First-principles data

| Compound | Symmetry | System | experiment | Functional | Remark | Result |
|---|---|---|---|---|---|---|
| BaO<sub>4</sub>Br<sub>2</sub> | Ccce | - | - | HSE06+D3 | - | theoretical min. direct gap 3.598 eV |
| Mg<sub>6</sub>NPAs<sub>2</sub> | Fm-3m | - | - | SevenNet-l3i5 (machine-learned potential) | without LO-TO splitting | highest optical phonon frequency at Γ 570 1/cm |
| K2HfTeO6 | Fm-3m | - | - | HSE06+BSE | - | E<sub>B</sub> of the lowest-lying direct exciton 0.640 eV; n<sub>BSE</sub>(589 nm) 2.025 |
| YAlPAs | P3m1 | - | - | M06-2X | - | theoretical min. direct gap 3.943 eV |
| ThNBr | P4/nmm | -1.5% biaxial strain in the (001) plane | - | DFT-LDA | doubtful: it relaxed to a cell whose proportions differ from the given one's by over 8% | strain energy per atom 4.814 meV per atom; average in-plane stress (tensile positive) -2.532 GPa |
| MoSbAs | Cmc2<sub>1</sub> | - | - | HSE | - | E<sub>f</sub> -0.07 eV/atom |
| Zr<sub>3</sub>Sb<sub>2</sub> | R-3m | - | - | MACE-MPA-0 (machine-learned potential) | - | E<sub>f</sub> -0.47 eV/atom |
| delta′-NbN | P63/mmc | +1.6% uniaxial strain along [0001] | NbN (Fm-3m): plasma energy = 8.89 eV (film, Drude-Lorentz fit to a published dielectric function), plasma energy = 10.6 eV (film, ellipsometry), plasma energy = 7.17 eV (film, 295 K, Drude-Lorentz fit to published optical spectra) | GGA-PBEsol | - | electronic DOS in a window of about ±0.2 eV centered on the Fermi energy 0.204 states/eV per atom; mean magnitude of the group velocity on the Fermi surface 4.395 10⁵ m/s; free-carrier plasma energy averaged over all directions 3.215 eV; bare in-plane plasma frequency ω<sub>p</sub>,ab 3.017 eV; intraband plasma energy for polarisation parallel to the c axis 3.579 eV; orientationally averaged ρλ figure of merit 22.94 10⁻¹⁶ Ω m² |
| Cd<sub>2</sub>Si<sub>2</sub>PSbAs<sub>2</sub> | C2 | under uniaxial strain of +1% in the [010] direction | - | GGA-PBEsol | - | strain energy per atom 0.462 meV per atom; uniaxial stress (tension positive) 0.615 GPa |
| BaCa<sub>8</sub>As<sub>6</sub> | R-3 | - | - | GGA-PBEsol | - | crystallographic density D<sub>x</sub> 3.462 g/cm^3; mean distance to the closest neighbouring atom 2.922 Å; a-axis length 8.295 Å; unit cell dimension c 21.92 Å; average Ca-site bond length (first coordination sphere) 3.210 Å |
| L12 Ni3Co | Pm-3m | - | Ni3Co (alloy, Fm-3m): ordered moment = 1.9 μB (for Co, neutron diffuse scattering) | GGA-PBEsol | - | electronic DOS in a window of about ±0.4 eV centered on the Fermi energy 1.372 states/eV per atom; spin polarization near the Fermi level -72.74 %; largest on-site spin moment 1.707 Bohr magnetons |
| Ga2BP3 | Imm2 | - | - | DFT-LDA | - | theoretical electronic band gap 0.66 eV |
| Si<sub>3</sub>GeSn<sub>2</sub> | Imm2 | - | - | DFT-LDA | - | theoretical electronic band gap 0.00 eV |
| TiPt<sub>2</sub>Se<sub>4</sub>Te<sub>2</sub> | P-3m1 | under uniaxial strain of +1% in the [11-20] direction | - | r2SCAN+D3(BJ) | - | a-axis length 3.791 Å; unit cell dimension c 16.52 Å; crystallographic density D<sub>x</sub> 8.098 g/cm^3; mean distance to the closest neighbouring atom 2.583 Å; shortest Pt–neighbor distance in the first coordination shell 2.545 Å; maximum distance from Pt to its first-shell neighbors 2.629 Å |
| thortveitite-type indium digermanate | C2/m | - | - | r²SCAN | without LO-TO splitting | highest optical phonon frequency at Γ 1020 1/cm |
| rutile SnO2 | P42/mnm | +1.2% biaxial strain in the (110) plane | unstrained SnO2 (rutile, P42/mnm): band gap = 3.7 eV | SCAN | - | theoretical min. direct gap 1.434 eV |